tetragonal Ta4Re3Pd(201) surface (P4/mmm) | r²SCAN | surface energy: 3.02 J m⁻²
orthorhombic MoO3 (P2_12_12_1) | HSE06 | calculated minimum direct band gap: 4.06 eV; vs observed: MoO3 (orthorhombic alpha-MoO3, Pnma): smallest direct gap 3.2 eV (nanostructure, diffuse reflectance spectroscopy)